{"formula": "cubic ZnTe", "sg": "F4̄3m", "measured": "volume 28.08 Å³/atom (diffraction)", "xc": "PBEsol", "atomic volume [Å^3/atom]": 28}
{"formula": "Co2Ni5", "sg": "Immm", "case": "+1% uniaxial strain along [100]", "xc": "MEAM (force field)", "atomic volume [Å^3/atom]": 11}